DFT results

Crystal, Symmetry, Case, experiment, Functional, Remark, Result
C, -, freestanding sheet, -, LAK, doubtful, work function 4.21 eV
Ta2O5, Cmmm, started as P2/m, "Ta2O5 (Amm2): band gap = 4.0 eV (powder, diffuse reflectance)", DFT-PBEsol, -, calculated smallest direct gap 2.732 eV
LiNbCl6, R-3, -0.8% uniaxial strain along [0001], -, vdW-DF, -, calculated smallest direct gap 2.094 eV
Hf2Co21B6, Fm-3m, -, -, DFT-PBE, -, volume 10.2 Å³ per atom